Calculated properties

Q: What does DFT (PBEsol) give for willemite-II Si<sub>3</sub>N<sub>4</sub> (remark: without LO-TO splitting)?
A: The highest-frequency Γ mode without LO–TO splitting is 921 cm⁻¹.
Experiment gives Si3N4 (P63/m) a highest zone-centre phonon of 1047 cm⁻¹ (Raman).

Task: estimate the DFT (PBE) result for NiSi in Pmmn, no. 59 (+3.6% equibiaxial strain in (001)).
Answer: lattice parameter a 3.140 angstrom, b-axis lattice constant 3.397 angstrom, c-axis lattice parameter 4.633 angstrom, mass per unit volume 5.832 g/cm³, mean distance to the closest neighbouring atom 2.314 angstrom and distance from nickel to the closest atom in its first coordination shell 2.314 angstrom
Measurements on NiSi (Pmmn) find a = 3.021 Å (synchrotron powder XRD, on the paper's own axes). Measurements on unstrained NiSi (Pnma) find a density of 5.927 g/cm³ (X-ray).

Task: estimate the DFT (PBEsol) result for Co3Cu2 in C2/m (+0.8% biaxial strain in the (100) plane).
Answer: volume per atom 10.9 Å³ per atom

Q: What does PBE+U give for Cr2Ni3O8 in Cmce?
A: The total magnetic moment per atom is 0.61 μ_B/atom.

Task: estimate the DFT (PBE) result for Mg<sub>3</sub>Ti<sub>2</sub>O<sub>7</sub> in Cmc2<sub>1</sub>, no. 36 (+2.4% equibiaxial strain in (001), other strain components zero).
Answer: theoretical lowest direct band-gap energy E<sub>dir</sub> 2.995 eV

Task: estimate the rev-vdW-DF2 result for CdTeMoO<sub>6</sub> in P-42<sub>1</sub>m, no. 113 (+1.2% equibiaxial strain in (001)).
Answer: lattice parameter a 5.364 angstrom, c-axis lattice parameter 8.983 angstrom, mass per unit volume 5.550 g/cm³, mean distance to the closest neighbouring atom 1.882 angstrom, distance from molybdenum to the closest atom in its first coordination shell 1.729 angstrom and d<sub>max</sub> from Mo to its first coordination shell 1.876 angstrom
When unstrained CdTeMoO6 (tetragonal, P-421m) is measured, a = 5.284 Å and the density is 5.59 g/cm³ (directly measured density).

Q: What does revPBE give for YRh<sub>2</sub>Si<sub>2</sub> in I4/mmm, no. 139?
A: The density of states N(E) averaged over approximately E<sub>F</sub> ± 0.2 eV is 0.424 states/eV per atom.

Task: estimate the BLYP result for phenacite-type Ge<sub>3</sub>N<sub>4</sub>.
Answer: effective mass of electrons 0.24 m_e

Q: What does mBJ give for AlB4N5 in Cm (at 8 GPa)?
A: The theoretical bandgap is 3.19 eV.

Q: What does PBE+U give for RbPCrO<sub>4</sub> in Pna2<sub>1</sub>, no. 33?
A: The total magnetic moment per atom is 0.00 μ_B/atom.

Q: What does DFT (PBEsol) give for Heusler LiAg<sub>2</sub>In in Fm-3m, no. 225?
A: The volume per atom is 17.2 Å³ per atom.
Experimentally, LiAg2In (Fm-3m) has a volume of 17.72 Å³/atom (diffraction).

Task: estimate the DFT (PBE) result for PdNiGe in P3m1, no. 156.
Answer: lattice parameter a 4.068 angstrom, c-axis lattice parameter 5.960 angstrom, mass per unit volume 9.245 g/cm³, mean distance to the closest neighbouring atom 2.429 angstrom, distance from palladium to the closest atom in its first coordination shell 2.443 angstrom and d<sub>max</sub> from Pd to its first coordination shell 3.230 angstrom
When PdNiGe (PbFCl type, P4/nmm) is measured, the density is 9.74 g/cm³ (X-ray density, X-ray diffraction).

Q: What does PET-OMAD-S (machine-learned potential) give for ScInGaN<sub>3</sub> in P-3m1, no. 164?
A: The B<sub>0</sub> is 189 GPa.

Task: estimate the r2SCAN meta-GGA result for TaNb<sub>3</sub>C<sub>2</sub>N<sub>2</sub> in I4/mmm, no. 139.
Answer: volume per atom 11.0 Å³ per atom

Q: What does DFT-LDA give for Al2GaInN4 in P-4m2?
A: The E<sub>form</sub> is -1.09 eV/atom.

Task: estimate the DFT-LDA result for Cu<sub>4</sub>AuAgSn<sub>4</sub> in Pm, no. 6 (same cell size and shape as Pd<sub>4</sub>AuAgSn<sub>4</sub>).
Answer: mean distance to the closest neighbouring atom 2.654 angstrom and mean distance d<sub>avg</sub> of the 11 nearest atoms from the Cu site 2.818 angstrom

Task: estimate the vdW-DF-cx result for MgCuO2 in P4/mmm.
Answer: lowest zone-center optical phonon frequency (negative if imaginary) -198.0 cm⁻¹

Q: What does GFN1-xTB (tight binding) give for GeSi<sub>5</sub>N<sub>8</sub> in I-4, no. 82 (+1% equibiaxial strain in (110))?
A: The volume per atom is 10.8 Å³ per atom.

Q: What does DFT (PBE) give for CoNiGe<sub>2</sub> in Pmc2<sub>1</sub>, no. 26 (-2% equibiaxial strain in (100))?
A: The lattice parameter a is 3.522 angstrom, the b-axis lattice constant is 5.825 angstrom, the c-axis lattice parameter is 5.193 angstrom, the mass per unit volume is 8.195 g/cm³, the mean distance to the closest neighbouring atom is 2.336 angstrom and the distance from nickel to the closest atom in its first coordination shell is 2.340 angstrom.

Task: estimate the PBE+U result for La<sub>2</sub>Cu<sub>2</sub>V<sub>3</sub>O<sub>10</sub> in I4/mmm, no. 139.
Answer: total magnetic moment per atom 0.18 μ_B/atom

Task: estimate the r2SCAN meta-GGA result for CoPdNi in P3m1, no. 156.
Answer: total magnetic moment per atom 0.98 μ_B/atom

Q: What does PBE+rVV10L give for L12 La<sub>3</sub>In in Pm-3m, no. 221 (remark: without LO-TO splitting)?
A: The highest-frequency Γ mode without LO–TO splitting is 104 cm⁻¹.

Q: What does DFT (PBEsol) give for Co<sub>2</sub>PtNiAs<sub>2</sub> in P-62m, no. 189 (remark: doubtful)?
A: The density of states N(E) averaged over approximately E<sub>F</sub> ± 0.4 eV is 0.731 states/eV per atom.

Task: estimate the DFT (PBEsol) result for BaSrZr<sub>2</sub>O<sub>6</sub> in Pmm2, no. 25.
Answer: static k value 110.7